Formula & Symmetry & observed & Functional & Remark & Result \\
\hline
AuSb2 & P-3m1 & AuSb2 (Pa-3): band gap = 0 eV (a metal, no gap) & r²SCAN+rVV10 & - & calculated SOC-corrected band gap 0.00 eV \\
orthorhombic CrVW$_2$O$_8$ & Cmmm & - & r²SCAN+U & - & Curie temperature 134 K; magnetic transition temperature (MFA) 179 K; paramagnetic Curie–Weiss temperature 139 K; energy span of the magnon dispersion 118 meV; spin-wave stiffness coefficient 101 meV Å²; exchange stiffness constant A$_{ex}$ 2.2 pJ/m \\
Rb3Cr(OH)6 & R-3c & - & r²SCAN+U & - & antiferromagnetic transition temperature 1.0 K; magnetic transition temperature (MFA) 4.0 K; paramagnetic Curie–Weiss temperature -4.0 K; energy span of the magnon dispersion 0.69 meV; spin-wave velocity along the fastest direction 0.59 km s⁻¹; slowest spin-wave velocity v$_{sw}$ 0.09 km s⁻¹ \\
monoclinic Na$_3$AcBi$_2$S$_6$ & C2/m & - & r²SCAN+rVV10 & - & electric field gradient V$_{zz}$ at Bi 1.15 ×10²¹ V/m²; (V$_{xx}$ − V$_{yy}$)/V$_{zz}$ at the Bi site 0.51; unsigned quadrupole coupling constant (QCC) of Bi 11.8 MHz; highest pure quadrupole resonance frequency of bismuth 1.92 MHz; electric field gradient V$_{zz}$ at Ac 10.1 ×10²¹ V/m²; (V$_{xx}$ − V$_{yy}$)/V$_{zz}$ at the Ac site 0.23 \\
RbIrCdIn2 & P4/mmm & - & r2SCAN meta-GGA & - & average volume per atom 28.7 Å^3/atom \\
triclinic C$_{18}$H$_{36}$Cl$_4$N$_8$O$_6$Pt & P$\bar{1}$ & - & r²SCAN+rVV10 & - & carbon 2p occupation number per atom 2.7; band center ε_2p − E$_{VBM}$ of occupied C states -4.90 eV; oxygen 2p occupation number per atom 4.4; band center ε_2p − E$_{VBM}$ of occupied O states -4.03 eV; chlorine 3p occupation number per atom 5.4; band center ε_3p − E$_{VBM}$ of occupied Cl states -1.72 eV \\
tetragonal HfCuZn$_4$ & P4/mmm & - & r2SCAN meta-GGA & - & Cu–Zn nearest-neighbor distance 2.54 Å; NN Zn–Zn separation 2.62 Å; Hf–Zn nearest-neighbor distance 2.88 Å \\
rhombohedral magnesium sulphide (MgS) & R3m & - & r2SCAN meta-GGA & - & m* of holes parallel to the (001) plane 3.5 mₑ; hole mass parallel to the c-axis 1.0 mₑ \\
YAuAl & P-62m & - & r2SCAN meta-GGA & metallic, and in good metals electrons carry most of the heat & Pugh ratio (K/G) 2.18; longitudinal sound velocity 4.43 km s⁻¹; sound velocity v$_T$ (shear mode) 2.36 km s⁻¹; v$_m$ 2.64 km s⁻¹; Debye temperature (Θ$_D$) 286 K; glass limit of κ$_{lat}$ 0.67 W/(m K) \\
monoclinic Y$_8$Ag$_2$Zn & C2/m & - & r2SCAN meta-GGA & - & density of states at the Fermi level 0.71 per eV per atom \\
monoclinic Tl$_3$Mn$_2$ZrSe$_6$ & C2/m & - & r²SCAN+rVV10 & - & ω$_p$ 1.80 eV; square root of the mean-square Fermi velocity 3.20 ×10⁵ m/s; ρλ 53.9 ×10⁻¹⁶ Ω m²; ħω_p,min 1.41 eV; largest principal plasma frequency 2.21 eV; figure of merit ρλ along the optimal transport axis 40.0 ×10⁻¹⁶ Ω m² \\
tetragonal La$_2$ScPd$_4$Ga$_3$ & P$\bar{4}$m2 & - & r2SCAN meta-GGA & - & average volume per atom 20.2 Å^3/atom \\
orthorhombic CaLa$_2$Ag & Immm & - & r2SCAN meta-GGA & - & unsigned quadrupole coupling constant (QCC) of La 92.5 MHz; highest pure quadrupole resonance frequency of lanthanum 19.7 MHz; electric field gradient V$_{zz}$ at Ag -5.05 ×10²¹ V/m²; (V$_{xx}$ − V$_{yy}$)/V$_{zz}$ at the Ag site 0.04 \\
HfGeSe4 & Cmc21 & - & r²SCAN+rVV10 & - & heat of formation -0.88 eV/atom \\
cubic LiRuGa$_2$ & Fm$\bar{3}$m & - & r2SCAN meta-GGA & - & real relative permittivity (n² − k²) at 633 nm -7.8; imaginary part of the dielectric function at 633 nm 18 \\
C10H8I3N2Sb & P-1 & - & r²SCAN+rVV10 & - & m$_e$* (DOS) 2.1 mₑ; N$_c$ at 300 K 7.7e+19 cm^-3; splitting between the lowest and second-lowest conduction bands 0.11 eV; hole eff. mass 3.6 mₑ; valence band DOS mass 4.5 mₑ; effective DOS N$_v$ (T = 300 K) 2.4e+20 cm^-3 \\
Sr2HgO2I2 & C2/m & - & r²SCAN+rVV10 & - & m$_e$* (DOS) 0.44 mₑ; N$_c$ at 300 K 7.3e+18 cm^-3; splitting between the lowest and second-lowest conduction bands 1.65 eV; hole eff. mass 1.0 mₑ; valence band DOS mass 1.6 mₑ; effective DOS N$_v$ (T = 300 K) 5.1e+19 cm^-3 \\
tetragonal Ca$_2$AgGa$_7$ & P$\bar{4}$m2 & - & r2SCAN meta-GGA & - & L* 81; a* value 0.00; b* -3; C* (CIELAB color) 3 \\
Sr2TmReO6 & Fm-3m & - & r2SCAN meta-GGA & - & L* 39; a* value -1; b* -7; C* (CIELAB color) 7 \\
monoclinic C$_2$H$_{10}$Br$_2$N$_4$OS$_2$ & P2/c & - & r²SCAN+rVV10 & - & electron mass 3° off the a-axis 1.3 mₑ; m$_e$*[010] 9.1 mₑ; electron effective mass at 3° from the normal to the ab plane 13 mₑ \\
monoclinic Ba$_2$Hf$_3$Se$_8$ & C2/m & - & HSE06 hybrid DFT & - & calculated energy gap 2.07 eV \\
monoclinic Pd$_5$Te & C2/m & - & r2SCAN meta-GGA & - & real relative permittivity (n² − k²) at 633 nm -7.0; imaginary part of the dielectric function at 633 nm 20 \\
orthorhombic Rb$_2$ZnO$_2$ & Ibam & Rb2ZnO2 (P21/c): volume = 21.15 Å³/atom (diffraction) & r2SCAN meta-GGA & - & average volume per atom 18.8 Å^3/atom \\
CsCdAuTe2 & Cmme & - & r²SCAN+rVV10 & - & tellurium 5s occupation number per atom 1.9; band center ε_5s − E$_{VBM}$ of occupied Te states -10.68 eV; tellurium 5p occupation number per atom 4.9; band center ε_5p − E$_{VBM}$ of occupied Te states -1.91 eV \\
tetragonal Ba$_2$MgAg$_3$Al$_4$ & P$\bar{4}$m2 & - & r2SCAN meta-GGA & - & heat of formation -0.18 eV/atom \\
orthorhombic ScRuCuIn & Pmmm & - & r2SCAN meta-GGA & - & density of states at the Fermi level 0.53 per eV per atom \\
orthorhombic Li$_3$Cu$_3$Ta$_2$S$_8$ & I222 & - & r2SCAN meta-GGA & - & m$_e$*[010] 1.7 mₑ; electron effective mass m$_e$* along the a direction 2.8 mₑ; electron m* (∥ c) 7.8 mₑ \\
hexagonal CaNi$_2$H$_6$ & P6/mmm & - & r2SCAN meta-GGA & - & L* 54; a* value 9; b* 18; C* (CIELAB color) 20 \\
tetragonal KScS$_4$ & P4/nbm & - & r2SCAN meta-GGA & - & E(VB) − E(VB−1) 0.96 eV \\
monoclinic NaPuO$_4$ & P2$_1$/c & - & r2SCAN meta-GGA & - & electron effective mass m* 3.60 mₑ \\
monoclinic Ti$_2$Ni$_3$Cu$_2$ & C2/m & - & r2SCAN meta-GGA & - & density of states at the Fermi level 0.44 per eV per atom \\
monoclinic Ba$_3$Zn$_4$Ge$_2$ & C2/m & - & r2SCAN meta-GGA & - & heat of formation -0.45 eV/atom \\